Computed values

Task: estimate the PET-OMAD-S (machine-learned potential) result for Ti5Zn3 (Cmmm, orthorhombic) (remark: without LO-TO splitting).
Answer: highest Γ-point phonon frequency 267 cm^-1

Q: What does EAM (force field) give for Co3PdNi4 (C2/m, monoclinic) (remark: without LO-TO splitting)?
A: The highest Γ-point phonon frequency is 298 cm^-1.

Q: What does DFT-PBEsol give for ScRh4In3 (R-3m) (remark: without LO-TO splitting)?
A: The highest Γ-point phonon frequency is 236 cm^-1.

Q: What does CHGNet 0.3.0 (machine-learned potential) give for Ba3RuSb2O6 (P-3m1, trigonal) (remark: without LO-TO splitting)?
A: The highest Γ-point phonon frequency is 409 cm^-1.

Q: What does PET-OMat-S (machine-learned potential) give for Tl2FeSe2 (Ibam, orthorhombic) (remark: not the ground state; without LO-TO splitting)?
A: The highest Γ-point phonon frequency is 222 cm^-1.

Task: estimate the MACE-MPA-0 (machine-learned potential) result for Co4Fe2PtNi3 (P4mm) (remark: doubtful: it relaxed to a cell whose proportions differ from the given one's by over 8%; without LO-TO splitting).
Answer: highest Γ-point phonon frequency 234 cm^-1

Task: estimate the SevenNet-l3i5 (machine-learned potential) result for Y2IrZn (P4/mmm, tetragonal) (remark: without LO-TO splitting).
Answer: highest Γ-point phonon frequency 185 cm^-1

Q: What does DFT-PBEsol give for CaMg5As4 (P-3m1) (remark: without LO-TO splitting)?
A: The highest Γ-point phonon frequency is 282 cm^-1.

Q: What does DFT-PBEsol give for Ti7Sn (I4/mmm) (remark: without LO-TO splitting)?
A: The highest Γ-point phonon frequency is 259 cm^-1.

Task: estimate the DFT (LDA) result for MnFePt4Ga2 (P4/mmm, tetragonal) (remark: without LO-TO splitting).
Answer: highest Γ-point phonon frequency 257 cm^-1

Q: What does DFT-r2SCAN give for Al2Si2O7 (Fd-3m, cubic) (remark: without LO-TO splitting)?
A: The highest Γ-point phonon frequency is 997 cm^-1.

Task: estimate the DFT-PBEsol result for Ti5WCo4 (P4/mmm) (remark: without LO-TO splitting).
Answer: highest Γ-point phonon frequency 340 cm^-1

Task: estimate the MACE-MPA-0 (machine-learned potential) result for Mo3Ru4Co (Cmm2) (remark: without LO-TO splitting).
Answer: highest Γ-point phonon frequency 184 cm^-1

Task: estimate the DFT-r2SCAN result for MgIn3 (Pm-3m) (remark: without LO-TO splitting).
Answer: highest Γ-point phonon frequency 162 cm^-1

Task: estimate the GFN1-xTB (tight binding) result for WPd12 (Im-3) (remark: without LO-TO splitting).
Answer: highest Γ-point phonon frequency 203 cm^-1

Q: What does rVV10 give for Ge2H12Ga2N2 (P21/c) (remark: without LO-TO splitting)?
A: The highest Γ-point phonon frequency is 3349 cm^-1.

Q: What does PET-MAD-S 1.6 (machine-learned potential) give for InCuAl2O4 (P-6m2, hexagonal) (-2.25% [11-20] uniaxial strain, lateral dimensions fixed) (remark: without LO-TO splitting)?
A: The highest Γ-point phonon frequency is 789 cm^-1.

Q: What does MACE-MPA-0 (machine-learned potential) give for ZrMoN2 (P4/mmm) (remark: without LO-TO splitting)?
A: The highest Γ-point phonon frequency is 419 cm^-1.

Q: What does SevenNet-l3i5+D3(BJ) (machine-learned potential) give for BaAgCuSe2 (Cmme, orthorhombic) (remark: without LO-TO splitting)?
A: The highest Γ-point phonon frequency is 278 cm^-1.

Q: What does PET-OMat-S (machine-learned potential) give for Ti2Ag2CoCuAl2 (P-4m2, tetragonal) (remark: without LO-TO splitting)?
A: The highest Γ-point phonon frequency is 288 cm^-1.

Q: What does DFT-r2SCAN give for rock-salt ScN (Fm-3m, cubic) (+1% (001) biaxial strain, out-of-plane dimension fixed) (remark: without LO-TO splitting)?
A: The highest Γ-point phonon frequency is 309 cm^-1.
In experiments on ScN (Fm-3m), the highest zone-centre phonon is 340.7 cm⁻¹ (film, spectroscopic ellipsometry).

Task: estimate the DFT-r2SCAN result for MgCdZn2Se2S2 (Cm, monoclinic) (remark: without LO-TO splitting).
Answer: highest Γ-point phonon frequency 350 cm^-1

Q: What does MACE-MPA-0 (machine-learned potential) give for LuOs2Ge2 (I4/mmm) (remark: without LO-TO splitting)?
A: The highest Γ-point phonon frequency is 270 cm^-1.

Task: estimate the PET-MAD-S 1.6 (machine-learned potential) result for PbHgSe2 (I-42d, tetragonal) (remark: without LO-TO splitting).
Answer: highest Γ-point phonon frequency 161 cm^-1

Q: What does PET-OMat-S (machine-learned potential) give for BeCdHg4Zn2Te8 (Cm, monoclinic) (remark: without LO-TO splitting)?
A: The highest Γ-point phonon frequency is 408 cm^-1.

Task: estimate the DFT-PBEsol result for CaTaNbIr3 (I4/mmm, tetragonal) (remark: without LO-TO splitting).
Answer: highest Γ-point phonon frequency 270 cm^-1

Task: estimate the PET-OMat-S (machine-learned potential) result for Fe4Mn3Ni (Pmmm, orthorhombic) (remark: without LO-TO splitting).
Answer: highest Γ-point phonon frequency 304 cm^-1

Task: estimate the Stillinger-Weber (force field) result for CdHgSeTe (R3m, rhombohedral) (remark: without LO-TO splitting).
Answer: highest Γ-point phonon frequency 223 cm^-1

Q: What does MACE-MPA-0 (machine-learned potential) give for Al5Zn (Pmma, orthorhombic) (remark: without LO-TO splitting)?
A: The highest Γ-point phonon frequency is 273 cm^-1.

Task: estimate the PET-MAD-S 1.6 (machine-learned potential) result for PbHgS2 (P4/mmm, tetragonal) (remark: without LO-TO splitting).
Answer: highest Γ-point phonon frequency 171 cm^-1

Q: What does DFT-HSE06 give for IrGe (F-43m, cubic) (remark: without LO-TO splitting)?
A: The highest Γ-point phonon frequency is 273 cm^-1.

Task: estimate the MACE-MPA-0 (machine-learned potential) result for Zr4Fe7Ge6 (Im-3m, cubic) (remark: without LO-TO splitting).
Answer: highest Γ-point phonon frequency 268 cm^-1